Simulation summary

formula & symmetry & system & method & result & lab value \\
\hline
orthorhombic SrSiO3 & P2_12_12_1 & - & r²SCAN+rVV10 & shear modulus 39 GPa; Young's modulus 98 GPa & - \\
rhombohedral Ca2Fe6O11 & R32 & - & r²SCAN+U & density 4.40 g/cm³; energy above competing phases 41 meV/atom & - \\
ilmenite AgBiO3 & - & - & HSE06 & calculated band gap 0.45 eV & band gap = 0.87 eV (powder, UV-vis spectra) \\
monoclinic Cr4C3 & C2/m & - & r²SCAN & net moment 0.00 μB/atom & - \\
antifluorite Li2Te & - & - & HSE06 & calculated band gap 3.19 eV & - \\
tetragonal Ta5S2 & I4/mmm & - & r²SCAN+rVV10 & calculated band gap 0.00 eV & - \\
2H-LaBr2 & P6_3/mmc & - & r²SCAN+D4 & barrier to sliding 0.83 meV/Å²; barrier to sliding, at the harder gap if there are two 0.83 meV/Å² & - \\
triclinic Cs4Ga4TeSe7 & P1 & - & HSE06 & calculated band gap with spin-orbit coupling 3.11 eV & - \\
monoclinic Sr24WSi7O8 & Pm & - & r²SCAN+rVV10 & net moment 0.00 μB/atom & - \\
triclinic Cu11Au7Si2(1-11) & P1 & - & r²SCAN & surface energy 1.23 J/m2 & - \\
hexagonal Co4Zn3Ga7(10-10) & P6_3/mmc & - & r²SCAN+rVV10 & work function 4.50 eV & - \\
Bi2PtIr2Te4 & P-3m1 & - & r²SCAN+rVV10 & shear modulus 21 GPa; Young's modulus 57 GPa & - \\
Na2Zr7N10 & C2/m & temperature: 1600 & PET-MAD, by classical dynamics at 300 K & linear thermal expansion at 300 K in dynamics under a universal potential 8.9 10⁻⁶/K & - \\
triclinic Cu3Mg16O19 & P1 & - & r²SCAN+U & energy of formation -2.66 eV/atom & - \\
rhombohedral InZr4N5 & R-3m & - & r²SCAN & net moment 0.00 μB/atom & - \\
triclinic (NH4)3RbSn4Cl8F4(110) & P1 & - & r²SCAN & surface energy 0.12 J/m2 & - \\
triclinic V2Si4O13 & P1 & - & r²SCAN & bulk modulus 17 GPa & - \\
orthorhombic Cs3AuI2 & Amm2 & - & r²SCAN+rVV10 & mean electron mass 0.75 m_e & - \\
trigonal Tl2WO6 & P321 & - & r²SCAN+U & volume 13.3 Å³/atom & - \\
tetragonal Mg2Ir5AlB2(110) & P4/mbm & - & r²SCAN & surface energy 2.21 J/m2 & - \\
KBeSb & P4/nmm & - & r²SCAN+rVV10 & volume 25.3 Å³/atom & - \\
tetragonal Ca2As2O7 & P4_12_12 & - & r²SCAN & density 3.85 g/cm³; cohesive energy 4.98 eV/atom & - \\
tetragonal Ni2GaBi & P4/nmm & - & r²SCAN & energy of formation -0.11 eV/atom & - \\
rhombohedral Al4Cr3Te10 & R3m & - & r²SCAN+rVV10 & density 5.18 g/cm³; energy above competing phases 43 meV/atom; cohesive energy 3.47 eV/atom; states at Fermi level 0.21 per eV per atom & - \\
Pd4PtIn2Al & Pbam & - & r²SCAN+rVV10 & net moment 0.00 μB/atom & - \\
Cs2Rb2BaSrTh2O8 & P2 & - & r²SCAN & bulk modulus 64 GPa & - \\
orthorhombic SrZrSe3 & Pnma & - & r²SCAN & bulk modulus 62 GPa & - \\
tetragonal Fe4CoZn4 & I4/mmm & - & r²SCAN & largest atomic moment 2.78 μB; magnetisation 1.27 T; size of the spin polarisation at Fermi level 18 %; lead of parallel spins over the best other order 70.4 meV per magnetic atom & - \\
tetragonal NaBiTeS & P4/nmm & - & r²SCAN+rVV10 & volume 30.1 Å³/atom & - \\
tetragonal Ta3Ni7Sb2 & P-4m2 & - & r²SCAN & volume 15.5 Å³/atom & - \\
Ag2CrO4 & Fddd & - & r²SCAN & density 5.71 g/cm³; energy above competing phases 8 meV/atom; cohesive energy 4.11 eV/atom & Ag2CrO4 (orthorhombic, Pnma): density = 5.625 g/cm³ \\
TaPt5Al & P4/mmm & - & r²SCAN & net moment 0.00 μB/atom & - \\